## beta-Mn2V2O7 (C2/m), -2.4% biaxial strain in the (001) plane, other dimensions held
MN15 results
remark: doubtful
calculated band gap: 4.17 eV
lab value: unstrained Mn2V2O7 (beta, monoclinic thortveitite-like, C2/m): band gap = 1.75 eV (powder, UV-vis diffuse reflectance)

## Hg3BeTeSe3 (Cm, no. 8)
GGA-PBEsol results
calculated band gap: 0.00 eV

## InYb3N2 (P6_3/mmc, no. 194)
GGA-PBEsol results
cell volume per atom: 18.7 Å³ per atom

## MnNaKH6 (F-43m, no. 216)
MACE-MPA-0 (machine-learned potential) results
cell volume per atom: 13.5 Å³ per atom

## α-cristobalite GeO2
DFT-LDA results
m_h* (harmonic average over directions): 2.670 m₀

## InNi2Nb2 (P4/mbm, no. 127)
GGA-PBEsol results
cell volume per atom: 15.2 Å³ per atom

## Mg2SbAs3 (Cmc21), at 0.5 GPa
r²SCAN results
cell volume per atom: 27.3 Å³ per atom

## Ne (Im-3m, no. 229), (001) plane strained biaxially by +2%
DFT-LDA results
remark: doubtful
m_h* (harmonic average over directions): 4.483 m₀

## Zn2CuAu (Pmmn, no. 59), (001) plane strained biaxially by -2.4%
r²SCAN+SOC results
average DOS within approximately ±0.2 eV of the Fermi level: 0.277 states/eV per atom

## Cu5AgNb2Ti2 (P4mm, no. 99)
r²SCAN results
average DOS within approximately ±0.2 eV of the Fermi level: 0.620 states/eV per atom
spin polarization around the Fermi energy: 4.82 %
largest atomic spin magnetic moment: 0.347 μB

## Ba2Sr2SiGe (P-4m2)
HSE results
cell volume per atom: 40.4 Å³ per atom

## NdBiSbO4Br (I4/mmm)
v2-sregTM results
largest atomic spin magnetic moment: 2.757 μB